Simulation summary

According to LDA, RuIr (P4/mmm, tetragonal) (remark: without LO-TO splitting) has a top optical phonon of 179 cm⁻¹.
At the PBEsol level, A15 Zr3Au (Pm-3n) (remark: without LO-TO splitting) shows a top optical phonon of 240 cm⁻¹.
According to PBEsol, LiAlO2 (R-3m, rhombohedral) (lattice fixed to that of LiRhO2) (remark: without LO-TO splitting) has a top optical phonon of 614 cm⁻¹.
According to PET-OMat-S (machine-learned potential), Sc2InYN4 (Cmmm) (remark: without LO-TO splitting) has a top optical phonon of 598 cm⁻¹.
At the PET-OMAD-S (machine-learned potential) level, BaPb2As2 (P-3m1, trigonal) (remark: without LO-TO splitting) shows a top optical phonon of 141 cm⁻¹.
At the PBEsol level, NbRuPtCu (P4mm, tetragonal) (remark: without LO-TO splitting) shows a top optical phonon of 234 cm⁻¹.
According to r²SCAN+rVV10, cubic BaF2 (Fm-3m) (remark: without LO-TO splitting) has a top optical phonon of 248 cm⁻¹. In the lab, BaF2 (Fm-3m) shows a highest zone-centre phonon of 240.9 cm⁻¹ (fluorite, single crystal, 300 K, Raman spectroscopy).
At the PBEsol level, wurtzite ZnO (P6_3mc, hexagonal) (under uniaxial strain of +1% in the [0001] direction) (remark: without LO-TO splitting) shows a top optical phonon of 531 cm⁻¹. Measurements on ZnO (P63mc) find a highest zone-centre phonon of 552 cm⁻¹ (the silent B1 mode, at 10 K, by inelastic neutron scattering, on a single crystal).
According to rev-vdW-DF2, Si2CSn (Fmm2, orthorhombic) (remark: without LO-TO splitting) has a top optical phonon of 671 cm⁻¹.
According to SevenNet-0 (machine-learned potential), PtCoNiAl3 (P4mm, tetragonal) (remark: without LO-TO splitting) has a top optical phonon of 324 cm⁻¹.
At the PBE level, C (Fd-3m, cubic) (under 4 GPa pressure) (remark: without LO-TO splitting) shows a top optical phonon of 1306 cm⁻¹. In the lab, C (diamond, Fd-3m) at ambient pressure shows a highest zone-centre phonon of 1332.3 cm⁻¹ (triply degenerate, only first-order mode, Raman).
At the PBEsol level, tetragonal ZrO2 (biaxial ε∥ = +1%, (001) plane) (remark: without LO-TO splitting) shows a top optical phonon of 635 cm⁻¹. In experiments on unstrained ZrO2 (tetragonal, P42/nmc), the highest zone-centre phonon is 648 cm⁻¹ (powder, Raman spectroscopy).
According to PBE, RbCl (Pm-3m, cubic) (lattice fixed to that of CsCl) (remark: without LO-TO splitting) has a top optical phonon of 36 cm⁻¹. As measured, RbCl (Fm-3m) has a highest zone-centre phonon of 118 cm⁻¹ (film, far-infrared transmission).
According to PET-OMAD-S (machine-learned potential), Cu3Au-type PtCu3 (under 3 GPa pressure) (remark: without LO-TO splitting) has a top optical phonon of 243 cm⁻¹.
At the r2SCAN level, YAg2B2C (I4/mmm, tetragonal) (remark: without LO-TO splitting) shows a top optical phonon of 1451 cm⁻¹.
According to PBEsol, vacancy-ordered double perovskite Cs2SnCl6 (Fm-3m) (at 3 GPa) (remark: without LO-TO splitting) has a top optical phonon of 309 cm⁻¹. As measured, Cs2SnCl6 (vacancy-ordered double perovskite, Fm-3m) at ambient pressure has a highest zone-centre phonon of 308 cm⁻¹ (powder, Raman spectroscopy).
According to PBEsol, NbMoAlC (P-6m2) (remark: without LO-TO splitting) has a top optical phonon of 656 cm⁻¹.
At the r2SCAN level, cubic ReO3 (under 20 GPa pressure) (remark: without LO-TO splitting) shows a top optical phonon of 820 cm⁻¹.
At the PBEsol level, CuMgPdSn (F-43m, cubic) (remark: without LO-TO splitting) shows a top optical phonon of 245 cm⁻¹.
According to r2SCAN, L12 Ni3Ge (remark: without LO-TO splitting) has a top optical phonon of 297 cm⁻¹.
At the PBE level, α-Sn (Fd-3m) (remark: without LO-TO splitting) shows a top optical phonon of 180 cm⁻¹. In experiments on Sn (alpha (diamond cubic), Fd-3m), the highest zone-centre phonon is 196.7 cm⁻¹ (film, 300 K, Raman mapping).
At the PBEsol level, TiAgIr2 (P4/mmm, tetragonal) (lattice fixed to that of TiAgAl2) (remark: without LO-TO splitting) shows a top optical phonon of 190 cm⁻¹.
According to PET-OMAD-S (machine-learned potential), MoP (P-6m2) (remark: without LO-TO splitting) has a top optical phonon of 402 cm⁻¹. When it is measured, the highest zone-centre phonon is 409 cm⁻¹ (single crystal, Raman at room temperature).
At the PBEsol level, rock-salt CdS (Fm-3m, cubic) (remark: without LO-TO splitting) shows a top optical phonon of 144 cm⁻¹. As measured, CdS (F-43m) has a highest zone-centre phonon of 246 cm⁻¹ (film, 4.1 nm, 100 K, in situ resonant Raman).